Crystal, Space group, System, Method, Result, expt.
WMoSe4, "P-6m2, hexagonal", -, optB88-vdW, computed widest gap in the density of states around EF 0.885 eV; computed ε(lowest unoccupied) − ε(highest occupied) 0.885 eV, "Mo0.5W0.5Se2 (monolayer, P63/mmc): optical gap 1.65 eV (monolayer, 12 K, photoluminescence)"
ScSbSe2Te, -, 2D slab, HSE06 hybrid DFT, computed bandgap 1.88 eV, -